ZrCl4 (space group P2/c), at 4 GPa by LDA => atomic volume 21.7 Å³ per atom; vs experimental value: ZrCl4 (P2/c) at ambient pressure: volume 27.82 Å³/atom (diffraction)
LiCrF3 (space group P213) by MACE-MPA-0 (machine-learned potential) => atomic volume 11.7 Å³ per atom
tetragonal Mn2CuNiIn8 (space group P422) by PW91 => net magnetization 0.01 μ_B/atom
MnFeCo3Ni3 (space group R-3m) by r²SCAN => N(E) within ~0.2 eV of EF 0.648 states/eV per atom, spin polarisation near the Fermi level -57.02 %, maximum site-projected spin moment 3.338 μB
3R-NbS2 by PBE+D3(BJ) => calculated density 4.678 g/cm^3, nearest-neighbor distance averaged over all atoms 2.467 Å, lattice constant a 3.304 Å, unit cell dimension c 17.69 Å, average nearest-neighbor distance at the 6-coordinate Nb site 2.468 Å; vs experimental value: density 4.4 g/cm³ (rhombohedral, 298 K), a = 3.329, c = 17.91 Å (3-layer polytype)
rhombohedral ordered CoGe0.25Si0.75 (space group R3) by SevenNet-0 (machine-learned potential) => E_f -0.52 eV atom⁻¹
monoclinic Mn2PI (space group Cm), -3% uniaxial strain along [100], other dimensions held by HSE06 => calculated min. direct gap 2.529 eV, maximum site-projected spin moment 4.248 μB
tetragonal MnCoPd3Ni3 (space group P-4m2), -0.5% biaxial strain in the (001) plane by PBEsol => net magnetization 1.05 μ_B/atom
rhombohedral CdMnSeTe (space group R3m), +2% uniaxial strain along [0001] by PBEsol (remark: not the ground state; doubtful: the gap is so narrow that the bands may be inverted) => direction-averaged hole mass mh (harmonic mean) 0.108 mₑ
tetragonal Ni3Al5 (space group P4/mmm), -2% biaxial strain in the (001) plane by PET-MAD-S 1.6 (machine-learned potential) => atomic volume 12.7 Å³ per atom
tetragonal ordered Cs0.5Li0.5CuBr3 (space group I-4m2), at 1.5 GPa by LDA => calculated VBM–CBM gap 0.00 eV
orthorhombic PbH4 (space group Cmcm) by r2SCAN+rVV10 => calculated VBM–CBM gap 0.00 eV
Si (space group I-43m), at 0.5 GPa by PBE => effective mass of electrons 0.67 mₑ; vs experimental value: Si (phase not stated) at ambient pressure: electron mass 0.19 m_e (light electrons (smaller of two masses))
trigonal Tl4VSnF12 (space group P-3m1) by LDA => E_f -2.47 eV atom⁻¹
Ti8Si5Ge3 (space group P2/m), +3% uniaxial strain along [001] by PBEsol => N(E) within ~0.4 eV of EF 0.573 states/eV per atom, strain energy 6.115 meV/atom, longitudinal stress in uniaxial tension (+) or compression (−) 4.698 GPa
NbSnS4, nanosheet by PBEsol => lattice constant a 3.494 Å, b-axis lattice constant 6.404 Å, nearest-neighbor distance averaged over all atoms 2.483 Å, separation of the outermost nuclei along the surface normal 2.887 Å, distance from sulfur to the closest atom in its first coordination shell 2.457 Å, largest S–ligand distance in the first coordination shell 2.618 Å
tetragonal MgCr2O4 (space group I41/amd), +3% biaxial strain in the (001) plane by PBEsol => net magnetization 0.00 μ_B/atom
MnFe3 (space group C2/m) by r²SCAN => net magnetization 2.84 μ_B/atom
monoclinic Be2MgZn2O5 (space group Cm), +1.5% biaxial strain in the (001) plane by PBEsol => largest Zn–ligand distance in the first coordination shell 1.981 Å, εzz (z normal to the (001) plane) -2.123 %
trigonal TaHf3Se2Te6 (space group P3m1) by vdW-DF2 => N(E) within ~0.4 eV of EF 0.455 states/eV per atom
orthorhombic RhPt2 (space group Immm) by PBE => E_f -0.01 eV atom⁻¹
triclinic ordered Ta0.5Nb0.5P (space group P1) by r²SCAN => atomic volume 15.8 Å³ per atom
monoclinic Mg3MnO4 (space group C2/m) by PET-OMat-S (machine-learned potential) => atomic volume 10.1 Å³ per atom
orthorhombic TiSiO4 (space group Cmmm), +1% biaxial strain in the (001) plane by rigid-ion Morse (force field) => lowest zone-centre optic mode frequency (negative when imaginary) 85.29 cm^-1
tetragonal ordered In0.5Ga0.25Al0.25P (space group P-4m2), -0.5% biaxial strain in the (001) plane by r²SCAN => direction-averaged hole mass mh (harmonic mean) 0.244 mₑ, strain energy 0.454 meV/atom, half-trace of the in-plane stress tensor (compression negative) -0.595 GPa
cubic Hf2Fe21C6 (space group Fm-3m) by PBE => lattice constant a 10.59 Å
monoclinic Au2CuSn3 (space group C2/m) by PET-MAD-S 1.6 (machine-learned potential) => atomic volume 21.5 Å³ per atom
Ge by PBE => calculated density 5.050 g/cm^3, nearest-neighbor distance averaged over all atoms 2.494 Å, lattice constant a 5.759 Å, average nearest-neighbor distance at the 4-coordinate Ge site 2.494 Å; vs experimental value: density 5.323 g/cm³ (at STP), a = 5.65 Å (diamond, 290 K)
Bi2TeO6 (space group R-3) by MACE-MPA-0 (machine-learned potential) => G_Hill 13.84 GPa, VRH Young's modulus 34.72 GPa, elastic stiffness constant C11 45.28 GPa, elastic stiffness constant C12 30.95 GPa, elastic stiffness constant C13 -4.08 GPa, elastic stiffness constant C33 75.70 GPa
V6CoNi (space group Pm-3) by LDA => N(E) within ~0.2 eV of EF 1.048 states/eV per atom
monoclinic Si4C3Ge (space group Pm) by r2SCAN+D3(BJ)-ATM => N(E) within ~0.2 eV of EF 0.111 states/eV per atom
In2GaSe4 (space group P3m1) by r2SCAN+D3(BJ) => N(E) within ~0.2 eV of EF 0.430 states/eV per atom